Simulation summary

Task: estimate the DFT-r2SCAN result for O$_{3}$SrTi in I4cm.
Answer: density 5.10 g/cm³ and cohesive energy 6.45 eV/atom
When O3SrTi (perovskite, Pm-3m) is measured, the density is 5.12 g/cm³ (from unit-cell volume).

Q: What does DFT-r2SCAN give for Cs$_{2}$O$_{2}$ in Immm?
A: The volume is 26 Å³ per atom.
In experiments on Cs2O2 (Immm), the volume is 26.11 Å³/atom (diffraction).

Q: What does DFT-r2SCAN give for O$_{4}$PtRh$_{2}$ in P2/m?
A: The density is 9.40 g/cm³, the energy above competing phases is 137 meV/atom, the cohesive energy is 4.67 eV/atom and the states at Fermi level is 0.50 per eV per atom.

Task: estimate the r2SCAN+rVV10 result for KTl2Cl6 in Fd-3m.
Answer: volume 37 Å³ per atom

Q: What does DFT-r2SCAN give for Au$_{3}$F$_{13}$K$_{4}$ in P4/m?
A: The density is 4.91 g/cm³ and the cohesive energy is 3.20 eV/atom.

Task: estimate the DFT-PBE result for Br$_{4}$Eu$_{6}$O$_{5}$ in P$\bar{4}$m2.
Answer: energy of formation -2.5 eV per atom

Q: What does DFT-r2SCAN give for Fe$_{3}$Ge$_{2}$MnO$_{8}$ in R3m?
A: The density is 5.54 g/cm³ and the cohesive energy is 5.05 eV/atom.

Task: estimate the DFT-HSE06 result for BeH$_{4}$O$_{4}$P$_{2}$ in I$\bar{4}$2d.
Answer: theoretical band gap 7.2 eV

Task: estimate the DFT-r2SCAN result for H$_{6}$MgRuSc in F$\bar{4}$3m.
Answer: theoretical band gap 0.0 eV

Q: What does DFT-r2SCAN give for alpha-Ca$_{3}$N$_{2}$?
A: The theoretical least direct gap is 1.57 eV.
Experimentally, it has a band gap of 1.55 eV (α, anti-bixbyite).

Q: What does r2SCAN+rVV10 give for In$_{2}$Po$_{2}$Sb in P$\bar{3}$m1?
A: The energy of formation is -0.2 eV per atom.

Task: estimate the r2SCAN+U result for CrK$_{2}$O$_{3}$ in C2/c.
Answer: theoretical band gap 1.8 eV